With DFT (PBEsol), we obtain for ScWC2 (P63/m) a shear modulus of elasticity of 151 GPa and a modulus of elasticity of 380 GPa. With r²SCAN+rVV10, we obtain for Na2RuONBr5 (Pmn2_1, #31) (no spin) a shear modulus of elasticity of 4 GPa and a modulus of elasticity of 11 GPa. With DFT (r2SCAN), we obtain for Mn3BN (Cmcm, #63) a shear modulus of elasticity of 109.2 GPa and a modulus of elasticity of 263 GPa. Calculations on Mn8Al3B6 (Cmmm, #65) (no spin) with DFT (r2SCAN) yield a shear modulus of elasticity of 143 GPa and a modulus of elasticity of 361 GPa. With DFT (r2SCAN), we obtain for Ca3UO6 (P2_1/c, #14) a shear modulus of elasticity of 53 GPa and a modulus of elasticity of 137 GPa. With DFT (r2SCAN), we obtain for V-phase Nb4Ni4Si7 a shear modulus of elasticity of 119 GPa and a modulus of elasticity of 301 GPa. Calculations on DyPd3Be2 (P6/mmm, #191) with DFT (r2SCAN) yield a shear modulus of elasticity of 73 GPa and a modulus of elasticity of 187 GPa. Calculations on Sm3TaO7 (C222_1, #20) with DFT (r2SCAN) yield a shear modulus of elasticity of 82 GPa and a modulus of elasticity of 207 GPa. With DFT (r2SCAN), we obtain for M-fergusonite TbNbO4 a shear modulus of elasticity of 63 GPa and a modulus of elasticity of 166 GPa. In experiments on MoAlB (Cmcm), the shear modulus is 151.2 GPa (layered orthorhombic MoAlB, ceramic, 300 K, resonant ultrasound spectroscopy) and the Young's modulus is 372.9 GPa (layered orthorhombic MoAlB, ceramic, 300 K, resonant ultrasound spectroscopy). Calculations on MoAlB MAB phase (Cmcm) with DFT (r2SCAN) yield a shear modulus of elasticity of 154 GPa and a modulus of elasticity of 377 GPa. With DFT (r2SCAN), we obtain for Ta8Ni8GeSi7 (Pm, #6) a shear modulus of elasticity of 71 GPa and a modulus of elasticity of 193 GPa. With DFT (r2SCAN), we obtain for zincblende AlP a shear modulus of elasticity of 52 GPa and a modulus of elasticity of 130 GPa. Calculations on NaGeI3 (R3c, #161) with r²SCAN+rVV10 yield a shear modulus of elasticity of 8 GPa and a modulus of elasticity of 20.3 GPa. Calculations on Li4ZnP2 (R-3m, #166) with DFT (r2SCAN) yield a shear modulus of elasticity of 44 GPa and a modulus of elasticity of 104 GPa. With DFT (r2SCAN), we obtain for Li5Pt (P6/mmm) a shear modulus of elasticity of 10 GPa and a modulus of elasticity of 26 GPa. Calculations on Ca2ScSbO6 (P21/c) with DFT (r2SCAN) yield a shear modulus of elasticity of 95 GPa and a modulus of elasticity of 239 GPa. With r²SCAN+rVV10, we obtain for RbKO (F-43m, #216) a shear modulus of elasticity of 11.4 GPa and a modulus of elasticity of 30.6 GPa. Experiment gives LaPO4 (monazite, P21/c) a shear modulus of 53 GPa and a Young's modulus of 140 GPa. Calculations on LaPO4 (I4_1/a, #88) with DFT (r2SCAN) yield a shear modulus of elasticity of 43.3 GPa and a modulus of elasticity of 118 GPa. With DFT (r2SCAN), we obtain for PbFCl-type LaSF a shear modulus of elasticity of 47 GPa and a modulus of elasticity of 122 GPa. With DFT (r2SCAN), we obtain for PbZr(PO4)2 (I-4m2, #119) a shear modulus of elasticity of 42 GPa and a modulus of elasticity of 116 GPa. Experiment gives SnTe (Fm-3m) a shear modulus of 19.7 GPa (ultrasonic pulse echo) and a Young's modulus of 51.2 GPa (ultrasonic pulse echo). With r²SCAN+rVV10, we obtain for cubic SnTe a shear modulus of elasticity of 32 GPa and a modulus of elasticity of 78 GPa. With r²SCAN+rVV10, we obtain for Ba2NI (P-3m1) a shear modulus of elasticity of 18.1 GPa and a modulus of elasticity of 47.2 GPa. Calculations on HgZrV2O8 (I-4, #82) with DFT (r2SCAN) yield a shear modulus of elasticity of 47 GPa and a modulus of elasticity of 129 GPa. With DFT (r2SCAN), we obtain for LiTbW2O8 (P1, #1) a shear modulus of elasticity of 23.8 GPa and a modulus of elasticity of 64.5 GPa. Calculations on NaMg2Se2Cl (Cmc21) with DFT (r2SCAN) yield a shear modulus of elasticity of 10 GPa and a modulus of elasticity of 27 GPa. With DFT (r2SCAN), we obtain for Na4WO5 (I4) a shear modulus of elasticity of 33 GPa and a modulus of elasticity of 81 GPa. With DFT (r2SCAN), we obtain for LiTi3N4 (C2/m, #12) a shear modulus of elasticity of 186.2 GPa. Calculations on HoTaO4 (P2/c) with DFT (r2SCAN) yield a shear modulus of elasticity of 79 GPa and a modulus of elasticity of 204 GPa. With r²SCAN+rVV10, we obtain for K3AgTe2 (Ibam, #72) a shear modulus of elasticity of 3.8 GPa and a modulus of elasticity of 10.5 GPa. When SnO2 (P42/mnm) is measured, the Young's modulus is 263 GPa (298 K). When SnO2 (cassiterite (rutile structure), P42/mnm) is measured, the shear modulus is 101.8 GPa (298 K, isotropic average). Calculations on alpha-PbO2-type SnO2 with DFT (r2SCAN) yield a shear modulus of elasticity of 91 GPa and a modulus of elasticity of 238 GPa. With DFT (r2SCAN), we obtain for LuCrC2 (P6_3/mmc, #194) a shear modulus of elasticity of 135.9 GPa and a modulus of elasticity of 324 GPa. With DFT (r2SCAN), we obtain for Rh2Se3 (R-3c, #167) a shear modulus of elasticity of 61 GPa and a modulus of elasticity of 159 GPa.